Calculated properties

* ordered Sn0.5Si0.5O2 (C2221), neutral O monovacancy (site 2 of 2), supercell size: 24 atoms: r²SCAN average outward displacement of the defect's nearest neighbors -0.157 angstrom, largest host-atom relaxation distance 0.501 angstrom
* KLaFeTaO6 (P4mm), neutral O monovacancy (site 2 of 4), supercell size: 30 atoms: r²SCAN (remark: not the ground state) DOS near EF (about ±0.4 eV) 0.173 states/eV per atom, spin polarization P close to the Fermi level -81.96 %, total spin moment ms of the cell 11.23 μB, maximum local spin moment 3.578 μB
* β-Ga2O3 (C2/m), (100) surface, 6.0 Å film: PBE0@PBE computed band-gap energy 4.7 eV [experiment: bulk Ga2O3 (β, C2/m): optical gap = 4.7 eV (single crystal, (100) face, UV transmission)]
* In2SbP (P-4m2): LDA frequency of the highest optical mode at Γ in the computed cell 294.8 cm⁻¹, ΔH_mix relative to InP (F-43m) and InSb (F-43m) 46.80 meV per atom
* Li4CuFeCl8 (C2/m): GGA-PBE DOS near EF (about ±0.4 eV) 0.291 states/eV per atom, spin polarization P close to the Fermi level -47.56 %, maximum local spin moment 3.813 μB
* Cu2GaAlO4 (P-3m1), neutral Ga-on-Cu antisite defect, supercell size: 32 atoms: GGA-PBEsol computed max. energy gap near EF 0.687 eV, computed E_LUMO − E_HOMO 0.687 eV [experiment: undoped CuAl0.5Ga0.5O2 (alloy, R-3m): band gap = 2.84 eV (optical absorption)]
* 4H-SiC (P63mc), neutral C monovacancy (site 2 of 2), 32-site supercell, μ_C at the C-rich limit: GGA-PBE defect formation enthalpy ΔHf 3.9 eV
* In2Ga5As7 (P1), neutral As monovacancy (site 7 of 7), supercell size: 28 atoms: GGA-PBE (remark: doubtful: the moment doesn't fit the electron count, so bands are partly filled on this k-mesh) total spin moment ms of the cell 0.502 μB, maximum local spin moment 0.040 μB
* scheelite ZrGeO4: HSE06@PBE computed band-gap energy 6.0 eV
* 1T-PtSe2 (P-3m1), Bi substituting for Se, under +1.6% of biaxial strain in the (0001) plane, 1 in 18: SevenNet-0 (machine-learned potential) (remark: doubtful: it includes the strain energy of another functional's geometry) substitutional energy -0.1 eV
* TiO2, (001)-oriented film, approximately 9 Å thick, with Se on the outermost O sites: LDA magnetic moment per atom 0.1 μB per atom
* FeCo2Ni (P4/mmm), (110) face, 6.9 Å thick: WC DOS near EF (about ±0.2 eV) 1.198 states/eV per atom, spin polarization P close to the Fermi level -67.81 %, maximum local spin moment 2.897 μB